chalcopyrite AgInTe₂, elements: metals / DFT-r2SCAN / formation energy of the most stable exchange antisite pair 0.83 eV
KBS2 (R-3c) / r²SCAN+rVV10 / V/N 24.0 Å^3/atom; vs measured: volume 24.41 Å³/atom (diffraction)
BiCoO(AsO₄) (P-1, triclinic) / r²SCANh / theoretical minimum direct energy gap 3.54 eV / density 6.63 g/cm³ / energy above the convex hull of competing phases -15 meV atom⁻¹
Cu2SeBr (I-42d), (110) surface / r²SCAN+rVV10 / E_vac − E_F 5.68 eV
KCdAs (P4/nmm, tetragonal) / DFT-HSE06 / theoretical VBM–CBM gap 0.83 eV
Hf₁₂O₂₃ (Pmm2, orthorhombic), spin-restricted / DFT-r2SCAN / density 9.25 g/cm³ / cohesive energy per atom 7.71 eV atom⁻¹
BiGaSe₃ (Ama2, orthorhombic) / r²SCAN+rVV10 / E_f -0.53 eV atom⁻¹
(001) Sr₅La₆Nb₄O₂₄ surface (C2/c, monoclinic) / DFT-r2SCAN / surface formation energy 1.02 J m-2
witherite (BaCO₃) / DFT-r2SCAN / V/N 15.3 Å^3/atom; vs measured: volume 15.23 Å³/atom (diffraction)
Sc₂Zr₅O₁₃ (R3, rhombohedral) / DFT-r2SCAN / E_f -3.73 eV atom⁻¹
Ca₃Bi₂O₇ (Cmc2₁, orthorhombic) / r²SCAN+rVV10 / theoretical VBM–CBM gap 0.00 eV
FeCo₇ (Fm-3m, cubic) / DFT-r2SCAN / elongation ratio of the Wulff shape 1 / flatness of the equilibrium crystal shape 1 / surface energy weighted by Wulff facet area fractions 2.584 J m-2 / energy of formation of a 5 nm nanocrystal 0.207 eV atom⁻¹ / sphericity of the Wulff shape 0.97